DFT results

[revPBE] GaAl2AsSb2 in P3m1, (11-20) surface, 6.4 Å film: IP = 4.84 eV
[PET-OMAD-S (machine-learned potential)] SnSiGe2 in #115: average volume per atom = 24.6 A^3/atom
[PBE0@PBE] AlGa3As2P2 in #35: calculated band-gap energy = 2.51 eV
[PBE] Ge3C(11-20) in #156, 3.6 Å thick (remark: doubtful: it includes the strain energy of another functional's geometry): specific surface energy = 0.35 J m⁻²
[PBE+D3(BJ)] Mo2Se3Te in #156, neutral interstitial tellurium (Te_i), pure-element reservoirs, 24-atom supercell: formation energy E_f = 3.73 eV
[revPBE] Pd2Si in P-62m: electronic density of states near the Fermi level (within about 0.4 eV) = 0.206 states/eV per atom
[PBE] chalcopyrite AgInSe2 in I-42d: average volume per atom = 29.0 A^3/atom; vs observed: volume = 27.27 Å³/atom (diffraction)
[PBEsol+D3] ilmenite-type ZnGeO3 in R-3, Al substituting for Ge, 1 in 8 (remark: doubtful: the run may have ended in a false, metastable or unconverged electronic or spin state): net μ_spin per cell = 0.000 μB, maximum site-projected spin moment = 0.000 μB